With EAM (force field), we obtain for fcc Co (-2.4% equibiaxial strain in (001)) a strain energy per atom of 11.67 meV/atom and a mean in-plane stress σ∥ (positive = tensile) of -7.294 GPa.
Calculations on TaSbSe5 [I4mm] with PBEsol yield a density of 3.701 g cm⁻³, a mean distance to the closest neighbouring atom of 2.488 Å, a lattice constant a of 6.502 Å, a lattice parameter c of 14.80 Å and a mean Se-site bond distance (CN = 2) of 2.626 Å.
With PBEsol, we obtain for ordered ZnSe0.5Te0.5 [P2] a lattice constant a of 7.116 Å, a b-axis lattice constant of 4.109 Å, a lattice parameter c of 9.283 Å, a density of 6.192 g cm⁻³, a mean distance to the closest neighbouring atom of 2.521 Å and a β (conventional cell) of 90.18 °.
With PBE, we obtain for NiIn3 [P6_3/mmc] (remark: doubtful) an electronic DOS in a window of about ±0.2 eV centered on the Fermi energy of 0.447 states/eV per atom.
With PBE+D3(BJ), we obtain for Mo2WS5Se [P3m1] a V/N of 18 Å3/atom.
With MACE-MPA-0 (machine-learned potential), we obtain for ordered Sn0.375Si0.125Ge0.5 [Cm] (-0.5% equibiaxial strain in (001)) a V/N of 27 Å3/atom.
With PBE, we obtain for vacancy-ordered double perovskite Cs2SnCl6 an electron band mass of 0.68 m_e.
Calculations on rock-salt PbTe [Fm-3m] (+1.6% biaxial strain in the (111) plane) with GW (G0W0@PBE) yield a calculated Eg of 0.7 eV. As measured, unstrained PbTe (Fm-3m) has a band gap of 0.31 eV (direct).
With LDA, we obtain for Ga2ScBN4 [Cm] a ΔEf of -1.0 eV per atom.
Calculations on HfAg5Sn2 [Pmm2] with PBEsol yield a V/N of 19 Å3/atom.
Calculations on Tl2Na3Ag3Se4 [Cm] (constrained to the K2Na3Ag3Se4 lattice) with HSE06@PBE yield a calculated Eg of 1.7 eV.
Calculations on alpha-quartz SiO2 with BKS (force field) yield a V/N of 13 Å3/atom. As measured, it has a volume of 12.57 Å³/atom (diffraction).
Calculations on HfSi [Fm-3m] with PBEsol (remark: doubtful) yield a mean Fermi velocity ⟨vF⟩ of 4.170 10⁵ m/s.
Calculations on ordered Sc0.5Ga0.5N [P3m1] with PBEsol yield a lowest optical-branch frequency at the BZ center (negative for an imaginary mode) of 146.0 cm⁻¹, an average electronic part of the relative permittivity of 6.609, a direction-averaged n(0) of 2.571 and a double refraction (ne − no) of -0.041.
With r2SCAN, we obtain for antifluorite Na2Se a density of 2.675 g cm⁻³, a mean distance to the closest neighbouring atom of 2.932 Å, a lattice constant a of 6.770 Å and a mean Na-site bond distance (CN = 4) of 2.932 Å. When it is measured, the density is 2.625 g/cm³ (283 K) and a = 6.823 Å (antifluorite).
Calculations on W4Te7S [Cm] with PBE (remark: doubtful: it includes the strain energy of another functional's geometry) yield a ΔEf of -0.2 eV per atom.
With PBE+D3(BJ), we obtain for HfSSe [P3m1] (-1% equibiaxial strain in (0001)) a lowest optical-branch frequency at the BZ center (negative for an imaginary mode) of 107.9 cm⁻¹.
Calculations on a free-standing 2D crystal of SnBi2Te4 with r2SCAN yield a calculated direct band gap of 1.104 eV.
Calculations on PdNi3Si8 [Cmmm] with PBEsol yield a V/N of 14 Å3/atom.
Calculations on trigonal Se [P3_121] with PBE (remark: doubtful: it relaxed to a cell whose proportions differ from the given one's by over 8%) yield a calculated Eg of 0.5 eV. Experiment gives it a band gap of 1.8 eV (grey (trigonal)).
With LAK, we obtain for ordered Mg0.25Cd0.25Hg0.5Te [Pmm2] (+1.5% [001] uniaxial strain) a calculated direct band gap of 0.681 eV.
Calculations on Hf3SnO8 [Amm2] with PBE yield a lattice constant a of 3.572 Å, a b-axis lattice constant of 7.235 Å, a lattice parameter c of 10.62 Å, a density of 9.461 g cm⁻³, a mean distance to the closest neighbouring atom of 2.049 Å and a minimum first-shell coordination distance d_min of Sn of 2.049 Å.
With GFN1-xTB (tight binding), we obtain for W2MoS6 [Cm] (+2.4% equibiaxial strain in (001)) a V/N of 18 Å3/atom.
With MACE-MPA-0 (machine-learned potential), we obtain for Sr2SnZrO6 [Pmm2] (under 4 GPa pressure) a V/N of 14 Å3/atom.
With PBE, we obtain for a sheet of MoSSe (remark: doubtful) an EA of 4.5 eV.
With PET-MAD-S 1.6 (machine-learned potential), we obtain for CdMg5Te6 [C2] (-1% [010] uniaxial strain) a strain energy per atom of 0.493 meV/atom and a uniaxial stress (tension positive) of -0.613 GPa.
Calculations on LaP5 [P21/m] (-0.75% biaxial strain in the (001) plane) with PBEsol (remark: doubtful: this method may have relaxed the cell to another structure than the given one) yield a strain energy per atom of 1.117 meV/atom and a mean in-plane stress σ∥ (positive = tensile) of -1.194 GPa.
With HSE06, we obtain for ordered PbS0.5Se0.5 [Pmmn] (under 1.5 GPa pressure) a calculated Eg of 0.8 eV. Measurements on PbS0.5Se0.5 (alloy, Fm-3m) at ambient pressure find a band gap of 0.33 eV (300 K).
With PBEsol, we obtain for PtNiCu6 [P4/mmm] a compression modulus of 198 GPa.
Calculations on ordered Mg7Al0.5Ga0.5 [Amm2] ([100], [001] shear strain component = +1.5%) with PBEsol yield an electronic DOS in a window of about ±0.4 eV centered on the Fermi energy of 0.389 states/eV per atom and a shearing stress of 0.175 GPa.
With rigid-ion Morse (force field), we obtain for ordered Ti0.25Zr0.75O2 [I4/mmm] a V/N of 11 Å3/atom.
Calculations on ordered Cd0.25Mg0.75Se0.5Te0.5 [Pm] with PBEsol yield a V/N of 30 Å3/atom.